DFT results

S1 Se1 V1 (Pm, no. 6), spins ferromagnetic by v2-sregTM -> magnetic moment 0.26 μ_B/atom
cubic SrSnO3 (Pm-3m) by r2SCAN meta-GGA -> lattice parameter along the a axis 4.067 angstrom, ρ_calc 6.278 g cm⁻³, ⟨d_NN⟩ 2.202 angstrom [experiment: SrSnO3 (orthorhombic, Pnma): density 6.56 g/cm³ (powder, X-ray density)]
Au2 In1 Sb1 (P4/mmm, no. 123) by optB88-vdW -> V/N 24.0 Å^3/atom
Fe3Al (I4/mmm), -1% biaxial strain in the (001) plane by r2SCAN meta-GGA -> DOS near E_F (about ±0.2 eV) 0.752 states/eV per atom, spin polarization around the Fermi energy -47.80 %, maximum local spin moment 2.552 Bohr magnetons [experiment: unstrained Fe3Al (ordered bcc, Fm-3m): ordered moment 2.14 μB (for Fe, Fe site with eight Fe neighbours)]
Ba3 Bi2 Li2 Na1 Sb1 (Cm, no. 8) by r2SCAN meta-GGA (remark: doubtful: it includes the strain energy of another functional's geometry) -> energy relative to the Amm2 ordering 2.471 meV per atom
Mn3 Zr5 (P4/mmm, no. 123) by r2SCAN meta-GGA -> V/N 17.9 Å^3/atom
Bi1 In1 (P4/nmm, no. 129), -2.4% biaxial strain in the (100) plane by HSE06 hybrid DFT -> calculated energy gap 0.00 eV
Co1 Ge1 Ni3 Si1 (P-6m2, no. 187) by PET-OMat-S (machine-learned potential) -> formation enthalpy -0.34 eV/atom
Cs1 Ge1 Sb1 (P63mc, no. 186), on the lattice of CsSnSb by r2SCAN meta-GGA -> G_H 11.47 GPa, VRH-averaged elastic modulus E 27.05 GPa, elastic stiffness constant C11 29.00 GPa, elastic stiffness constant C12 6.04 GPa, elastic stiffness constant C13 6.23 GPa, elastic stiffness constant C33 31.51 GPa
Bi2 Ca1 Hf1 O6 (R3, no. 146), at 8 GPa by DFT (PBEsol) -> calculated energy gap 2.97 eV
Mg1 S2 Zn1 (P-4m2, no. 115) by DFT (PBEsol) -> lattice parameter along the a axis 3.882 angstrom, unit-cell parameter c 5.532 angstrom, ρ_calc 3.064 g cm⁻³, ⟨d_NN⟩ 2.361 angstrom, shortest bond length from Zn to its first coordination sphere 2.339 angstrom, largest Zn–ligand distance in the first coordination shell 2.339 angstrom
C38H22 (P21/c, no. 14) by HSE06+D3(BJ) (remark: doubtful: the cell isn't fully relaxed) -> calculated energy gap 1.89 eV
Cu1 Mg1 S2 (P3m1, no. 156) by PET-MAD-S 1.6 (machine-learned potential) -> K_0 65 GPa
CuCo2CrO4 (C2/m), +2.4% biaxial strain in the (001) plane by DFT (PBEsol) (remark: doubtful) -> E(ε) − E(0) 12.34 meV per atom
Fe2AlB2 MAB phase, spins up-up-down by PBEsol+SOC -> calculated energy gap 0.00 eV [experiment: Fe2AlB2 (Cmmm): band gap 0 eV (metallic, no gap)]
PtV2S6 (C2/m), at 6 GPa by r2SCAN+D3(BJ) -> DOS near E_F (about ±0.2 eV) 0.168 states/eV per atom
Ag1 Sc1 Te2 (P3m1, no. 156) by r2SCAN meta-GGA -> formation enthalpy -0.92 eV/atom
Cr3 Ni2 (P4/mmm, no. 123) by DFT (PBEsol) (remark: doubtful) -> elastic stiffness constant C44 121.7 GPa, ν (Hill average) 0.342, longitudinal sound velocity v_l (polycrystalline) 5.853 km s⁻¹, polycrystalline shear wave velocity 2.868 km s⁻¹, Debye temperature derived from elastic moduli 426.8 K
In1 Pd5 Sc4 (P4/mmm, no. 123) by BLYP (remark: doubtful: it includes the strain energy of another functional's geometry) -> formation enthalpy -0.86 eV/atom
Al1 Cu4 Ga1 O7 (P63/mmc, no. 194) by MGGAC -> magnetic moment 0.31 μ_B/atom
Al2 Li2 S6 Si1 (Cc, no. 9) by r2SCAN+SOC -> formation enthalpy -1.28 eV/atom
Bi1 K1 O6 Ru2 (P4/mmm, no. 123) by AM05 (remark: doubtful: it includes the strain energy of another functional's geometry) -> formation enthalpy -1.05 eV/atom
Bi2 Cd1 Sn1 (Fm-3m, no. 225), at 6 GPa by HSE06 hybrid DFT -> calculated energy gap 0.00 eV
S6 Se1 Te1 Zr4 (P3m1, no. 156), on the lattice of Pt4S6SeTe by DFT-LDA -> calculated energy gap 0.00 eV